DFT results

At the rVV10 level, Mn₂GeI₆ (P3̄1m) (remark: not the ground state) shows a maximum atom-resolved spin moment of 4.516 μ_B.
At the r2SCAN+rVV10 level, Ti₂ZrMoSe₈ (C2/m) shows a calculated bandgap of 0.00 eV.
At the r2SCAN+D3(BJ)-ATM level, the (100) surface of Zr6MoRh (I4/mmm) (11.6 Å film) shows an electronic DOS in a window of about ±0.2 eV centered on the Fermi energy of 1.077 states/eV per atom.
At the r2SCAN+rVV10 level, germanium-site lead (site 2 of 2) in SrCaRh₂Ge₂ (P4mm) (25% Pb) shows an electronic DOS in a window of about ±0.4 eV centered on the Fermi energy of 0.573 states/eV per atom.
At the HSE06 hybrid DFT level, a neutral niobium vacancy in Ti₃Nb₂Al₂ (R3̄m) (28-atom cell, from the pure elements) (remark: doubtful: it includes the strain energy of another functional's geometry) shows a formation energy of 2.13 eV.
According to GGA-PBEsol, Cd substituting for In in InGaAlN3 (Cc) (1 in 6) has an energy of substitution of 2.31 eV.
According to HSE06 hybrid DFT, a neutral Pd vacancy (site 2 of 5) in ZrPd14In (P4/mmm) (32-atom cell, from the pure elements) (remark: doubtful: it includes the strain energy of another functional's geometry) has a formation energy of 1.22 eV.
At the r2SCAN meta-GGA level, Hf₂Ni₂Sn (P4₂/mnm) shows an electronic DOS in a window of about ±0.4 eV centered on the Fermi energy of 0.420 states/eV per atom.
According to HSE06 hybrid DFT, LiCaAlN2 (P21/c) has a lattice parameter a of 5.741 Å, a unit cell dimension b of 6.839 Å and a unit-cell edge length c of 5.777 Å.
According to r2SCAN+rVV10, Pd substituting for Pt in Ba6PtNi (P-31c) (1 in 4) has an electronic DOS in a window of about ±0.4 eV centered on the Fermi energy of 0.837 states/eV per atom.
According to r2SCAN meta-GGA, HfVO₄ (Pmc2₁) (remark: doubtful) has a ΔHf of -3.13 eV atom⁻¹.
According to GGA-PBEsol, KMnSb (P4/nmm) (remark: not the ground state) has a cell volume per atom of 27.9 Å^3/atom. Experiment gives it a volume of 29.00 Å³/atom (diffraction).
At the HSE06 hybrid DFT level, Sn substituting for Al in Co3Al2Si (P4/mmm) (1 in 8) (remark: doubtful: it includes the strain energy of another functional's geometry) shows an energy of substitution of 1.70 eV.
According to SevenNet-0 (machine-learned potential), Fe5Al8 (I-43m) has a ΔHf of -0.34 eV atom⁻¹.
According to HISS, the (010) surface of Ba2MnB2O6 (C2/m) (8.0 Å film) (remark: not the ground state) has a calculated bandgap of 4.29 eV.
At the rVV10 level, Ca₂MnI₆ (P3̄1m) shows a frequency of the lowest Γ-point optical mode (negative values denote imaginary frequencies) of 33.99 1/cm.